LaRh3Ga2 [P6/mmm] by GGA-PBEsol => cell volume per atom 17.1 Å³ per atom
KNa2SbSeS3 [Cm] by r2SCAN meta-GGA => cell volume per atom 26.9 Å³ per atom
AlB2P3 [P3m1], +1.5% uniaxial strain along [0001] by r2SCAN meta-GGA => cell volume per atom 14.6 Å³ per atom
NbVBr6 [I4/mmm] by HSE06 hybrid DFT => cell volume per atom 35.3 Å³ per atom
Ti4S5Te3 [P3m1], +2.4% uniaxial strain along [11-20] by DFT-LDA => cell volume per atom 20.8 Å³ per atom
NbV5Ir2 [P-4m2] by r2SCAN meta-GGA => cell volume per atom 14.1 Å³ per atom
rhombohedral PZO [R3m] by r2SCAN meta-GGA (remark: doubtful: two programs disagree under PBEsol) => cell volume per atom 14.7 Å³ per atom; vs observed: PbZrO3 (Pbam): volume 14.27 Å³/atom (100 K, diffraction)
K2NiF4-type dicalcium silicate [I4/mmm] by vdW-DF3-opt1 => cell volume per atom 10.6 Å³ per atom; vs observed: Ca2SiO4 (P21/c): volume 12.32 Å³/atom (diffraction)
Ga4AlN5 [I-4m2], P = 4 GPa by TM => cell volume per atom 11.0 Å³ per atom
Zr2PdSb3 [P-4m2], +3% equibiaxial strain in (001) by MS-B86bl => cell volume per atom 22.9 Å³ per atom
Bi2Se2IBr [Pm] by PET-OMat-S+D3(BJ) (machine-learned potential) => cell volume per atom 33.0 Å³ per atom
V3Mo2 [R-3m], P = 3 GPa by AM05 => cell volume per atom 13.6 Å³ per atom
RaSrBr4 [R-3m] by GGA-PBEsol => cell volume per atom 35.8 Å³ per atom
Re3Ga [Fm-3m] by HSE06 hybrid DFT => cell volume per atom 14.4 Å³ per atom
Rb2CdGeSe4 [I-42m] by optB88-vdW => cell volume per atom 29.7 Å³ per atom
Zr4TiNbN6 [P3m1] by r2SCAN meta-GGA => cell volume per atom 11.4 Å³ per atom
Na4Sn2Se3STe2 [P1] by r2SCAN0 => cell volume per atom 33.6 Å³ per atom
Zr2NbCo6Sn3 [Immm] by PET-OMat-S (machine-learned potential) => cell volume per atom 15.3 Å³ per atom
copper thiophosphate [I-42m] by r2SCAN meta-GGA => cell volume per atom 17.2 Å³ per atom; vs observed: Cu3PS4 (Pmn21): volume 17.52 Å³/atom (diffraction)
Mn3AuN [Pm-3m] by MACE-MPA-0 (machine-learned potential) (remark: not the ground state) => cell volume per atom 12.5 Å³ per atom
NaCd2GaSe3S [Cm] by GGA-PBEsol => cell volume per atom 26.4 Å³ per atom
CrNi5 [F-43m] by r2SCAN+rVV10 (remark: not the ground state) => cell volume per atom 11.5 Å³ per atom
Ga4Al2NSb5 [P3m1] by HSE06 hybrid DFT => cell volume per atom 26.2 Å³ per atom
ScSbO4 [Cmmm] by GGA-PBEsol => cell volume per atom 11.9 Å³ per atom
NbVFe [Imma], -1.2% equibiaxial strain in (010) by r2SCAN meta-GGA => cell volume per atom 13.5 Å³ per atom
Sn2Pb2SSe3 [R3m] by HSE06 hybrid DFT => cell volume per atom 27.8 Å³ per atom
MgYIr2Ge2 [P-3m1] by HSE06 hybrid DFT => cell volume per atom 17.4 Å³ per atom
TiHfNbC3 [Imm2] by GGA-PBEsol => cell volume per atom 11.1 Å³ per atom
Mg2SeTe [I-42d], -2.4% equibiaxial strain in (001) by MACE-MPA-0 (machine-learned potential) => cell volume per atom 29.8 Å³ per atom
LaGa6Zn [P4/mmm] by r2SCAN+SOC => cell volume per atom 19.4 Å³ per atom
AgCd2AlS4 [I-42m] by vdW-DF3-opt1 => cell volume per atom 22.9 Å³ per atom
PtGaGe [F-43m] by GGA-PBEsol => cell volume per atom 17.6 Å³ per atom